Computed values

mBEEF gives CsSiO6I (P312) a volume of 16.0 A^3/atom. r2SCAN meta-GGA gives cubic Mn3CrRu4 (Im-3m, no. 229) a density of electronic states g(E) within roughly 0.2 eV on either side of the Fermi level of 0.882 states/eV per atom, a DOS spin polarization near EF of 79.40 % and a largest local spin magnetic moment μ_spin of 3.454 μ_B. rev-vdW-DF2 gives hexagonal Ti4CuAlN2 (P-6m2, no. 187) (remark: doubtful: it includes the strain energy of another functional's geometry) a ΔEf of -1.17 eV/atom. r2SCAN meta-GGA predicts that orthorhombic Cs2Ag2TiTe4 (C222, no. 21) has an electron band mass of 0.87 mₑ. r2SCANh gives Cs2NaInI4 (P2/m) (+3% biaxial strain in the (001) plane) a calculated minimum vertical band gap of 3.700 eV. PET-OMat-S (machine-learned potential) gives orthorhombic PtPd2 (Cmcm, no. 63) (same cell size and shape as PtNi2) a lowest Γ-point phonon frequency excluding acoustic modes (imaginary reported as negative) of 161.6 cm^-1. r2SCAN meta-GGA predicts that orthorhombic InTe (Pnnm, no. 58) (remark: doubtful: it relaxed to a cell whose proportions differ from the given one's by over 8%) has a highest Gamma-point phonon wavenumber of the calculated cell of 195.2 cm^-1. PBE0 predicts that trigonal ordered Ga0.5Al0.5P0.75Sb0.25 (P3m1, no. 156) has a calculated minimum vertical band gap of 1.135 eV. PET-OMat-S (machine-learned potential) predicts that orthorhombic MgAlInS4 (P222, no. 16) has a Debye temperature (elastic) of 307.4 K. DFT (PBEsol) predicts that HgBe2S2Se (R3m) has a hole conductivity effective mass (directional harmonic mean) of 0.238 mₑ, a modulus of rigidity (Hill average) of 34.34 GPa, an E_Hill of 88.97 GPa, an elastic stiffness coefficient c11 of 107.7 GPa and an elastic stiffness coefficient c12 of 44.63 GPa. r2SCAN meta-GGA gives rhombohedral CoPt2NiSi2 (R3m, no. 160) (-0.75% equibiaxial strain in (0001)) a lowest Γ-point phonon frequency excluding acoustic modes (imaginary reported as negative) of 101.0 cm^-1. DFT-LDA gives Ba2SnPbO6 (Fm-3m) a modulus of rigidity (Hill average) of 90.14 GPa, an E_Hill of 221.8 GPa, a highest Gamma-point phonon wavenumber of the calculated cell of 733.3 cm^-1, a ν (Hill average) of 0.230, a vL (polycrystal) of 5.714 km s⁻¹ and a transverse acoustic velocity vT in polycrystalline form of 3.382 km s⁻¹. r2SCAN meta-GGA predicts that tetragonal Fe4Al3 (I4/mmm, no. 139) has a density of electronic states g(E) within roughly 0.2 eV on either side of the Fermi level of 0.454 states/eV per atom, a DOS spin polarization near EF of -22.05 % and a largest local spin magnetic moment μ_spin of 2.653 μ_B. MACE-MPA-0 (machine-learned potential) gives A15 V3Ga a ΔEf of -0.19 eV/atom. r2SCAN meta-GGA predicts that trigonal ordered In0.5Ga0.5As0.75Sb0.25 (P3m1, no. 156) (-1% equibiaxial strain in (0001)) (remark: without LO-TO splitting) has a highest phonon wavenumber at q = 0 (without LO–TO splitting) of 252 cm^-1. DFT-LDA predicts that RuPdGaAl (F-43m) has a density of electronic states g(E) within roughly 0.2 eV on either side of the Fermi level of 0.371 states/eV per atom and a mean Fermi velocity ⟨vF⟩ of 4.952 10⁵ m/s. PET-OMAD-S (machine-learned potential) gives rhombohedral Al7P2As4Sb (R3m, no. 160) a compression modulus of 68 GPa. HSE06 hybrid DFT predicts that orthorhombic K2VBr3F (Immm, no. 71) (remark: not the ground state) has a density ρ of 3.381 g/cm³, an avg. NN distance rNN of 2.684 Å, a unit-cell edge length a of 4.168 Å, a lattice constant b of 5.336 Å, a lattice constant c of 17.13 Å and a mean distance between the Br site and its first-shell neighbors of 2.686 Å. DFT (PBEsol) gives rhombohedral RbGeP (R3m, no. 160) a Debye temperature (elastic) of 282.4 K. As measured, SnTe (NaCl type, Fm-3m) has a band gap of 0.3 eV. HSE06 hybrid DFT gives orthorhombic SnTe (Pnma, no. 62) a calculated bandgap of 0.50 eV. r2SCAN+rVV10 predicts that orthorhombic Cs2Ag2TiS4 (C222, no. 21) (remark: doubtful: it includes the strain energy of another functional's geometry) has a ΔEf of -1.23 eV/atom. In experiments on SiO2 (P3121) at ambient pressure, the volume is 12.62 Å³/atom (diffraction). PBEsol+D3(BJ) predicts that orthorhombic SiO2 (Ibam, no. 72) (at a pressure of 6 GPa) has a volume of 10.6 A^3/atom. DFT (PBEsol) gives monoclinic ordered LiTe0.5S1.5 (Cc, no. 9) a volume of 19.0 A^3/atom. r2SCAN meta-GGA predicts that cubic ordered Mg0.75Zn0.25Se (P-43m, no. 215) has a hole conductivity effective mass (directional harmonic mean) of 0.488 mₑ and a mixing energy relative to ZnSe and MgSe in the F-43m structure of 11.57 meV per atom.